Simulation summary

K3NaN4Br2 (space group Cm) | PET-MAD-S 1.6 (machine-learned potential) | K0: 17 GPa
Zn2MgAl2 (space group I4/mmm, no. 139) | DFT-LDA | N(E) within ~0.2 eV of EF: 0.283 states/eV per atom
Mg3BN3 (space group P4/mmm), -1% uniaxial strain along [001] | HSE06 hybrid DFT | calculated lowest direct band-gap energy E_dir: 1.414 eV
HfRu2Ga (space group Immm, no. 71) | HSE06 hybrid DFT | N(E) within ~0.4 eV of EF: 0.640 states/eV per atom
In4BP5 (space group R3m, no. 160) | DFT (PBEsol) (remark: without LO-TO splitting) | top zone-centre optical mode: 709 cm⁻¹
L12 ZrPt3 (space group Pm-3m, no. 221) | DFT-LDA | E_f: -1.1 eV per atom [expt.: ZrPt3 (P63/mmc): formation enthalpy -552 kJ/mol (298 K)]
Al6WO12 (space group R-3) | DFT (PBEsol) | Hill-averaged shear modulus GH: 118.1 GPa | Young's modulus (Voigt–Reuss–Hill average): 302.1 GPa | C11: 381.1 GPa | C12: 134.3 GPa | C13: 165.4 GPa
BaAuZn2 (space group R3m, no. 160) | PET-OMAD-S (machine-learned potential) | frequency of the lowest Γ-point optical mode (negative values denote imaginary frequencies): 54.07 cm⁻¹
BaIrNiAu (space group R3m, no. 160), at the lattice parameters of BaIrNiCu | DFT (PBEsol) | N(E) within ~0.2 eV of EF: 0.640 states/eV per atom | avg. Fermi velocity vF: 3.026 10⁵ m/s | isotropically averaged Drude plasma energy: 3.088 eV | unscreened plasma energy in the basal plane: 3.471 eV | Drude plasma energy ħω_p along the c axis: 2.124 eV | (ρλ)_avg over directions: 22.59 10⁻¹⁶ Ω m²
Ti6Al3CN2 (space group Cm, no. 8) | r2SCAN+D3(BJ) | calculated energy gap: 0.0 eV
FrAg3S2 (space group P-3m1, no. 164) | HSE06+BSE | lowest direct exciton binding energy: 0.438 eV | energy of the lowest optically active exciton: 2.805 eV | refractive index at 589 nm including excitonic effects: 2.508
ZrTiPd2Cu2Al2 (space group P-4m2) | r2SCAN meta-GGA | phonon-limited basal-plane resistivity at 300 K: 44.23 μΩ cm | phonon-induced electrical resistivity in the c direction at 300 K: 49.03 μΩ cm | EPC constant λ: 0.431 | mean free path of electrons at 300 K: 4.316 nm
In2Ga2TeSeS2 (space group Cm, no. 8) | rVV10 | K0: 27 GPa
Pb4Cd2SeS3Te2 (space group Cm, no. 8) | HSE06 hybrid DFT (remark: doubtful: it includes the strain energy of another functional's geometry) | energy relative to the composition-weighted average of Pb2CdSe2Te and Pb2CdS2Te in their P3m1 forms: 3.385 meV/atom
Ga4Te3Se (space group P3m1, no. 156) | MACE-MPA-0+D3(BJ) (machine-learned potential) | average volume per atom: 28 A^3/atom
Ga2AlPSb2 (space group P3m1, no. 156) | HSE06 hybrid DFT | E_f: -0.3 eV per atom
ReFeB2 (space group Amm2, no. 38) | MS-B86bl | average volume per atom: 9 A^3/atom
Ca2ZnTe2S (space group Immm, no. 71) | SevenNet-0 (machine-learned potential) | K0: 44 GPa
CaPbHf2O6 (space group Imm2) | DFT (PBEsol) | average volume per atom: 13 A^3/atom
Zn2TiO4 (space group Pbam, no. 55) | LAK (remark: doubtful: it includes the strain energy of another functional's geometry) | E_f: -2.4 eV per atom [expt.: Zn2TiO4 (alloy, Fd-3m): formation enthalpy -1652 kJ/mol (298.15 K, critical compilation of thermochemical measurements)]
ZnSbAs (space group P3m1, no. 156), at the lattice parameters of HgSbAs | HSE06 hybrid DFT | N(E) within ~0.2 eV of EF: 0.286 states/eV per atom | avg. Fermi velocity vF: 8.510 10⁵ m/s
ZnIn4N4S (space group R3m), +1% biaxial strain in the (0001) plane | r2SCAN meta-GGA | unit cell dimension a: 3.612 angstrom | lattice constant c: 43.85 angstrom | crystal density: 6.162 g cm⁻³ | mean NN distance: 2.149 angstrom | d_min(N–first shell): 1.952 angstrom | largest N–ligand distance in the first coordination shell: 2.195 angstrom
K4Ca2Cd2Bi3Sb (space group Fmm2, no. 42) | DFT (PBEsol) | E_f: -0.6 eV per atom
Zn2ScIn3O8 (space group R-3m) | MACE-MPA-0 (machine-learned potential) | frequency of the lowest Γ-point optical mode (negative values denote imaginary frequencies): 77.27 cm⁻¹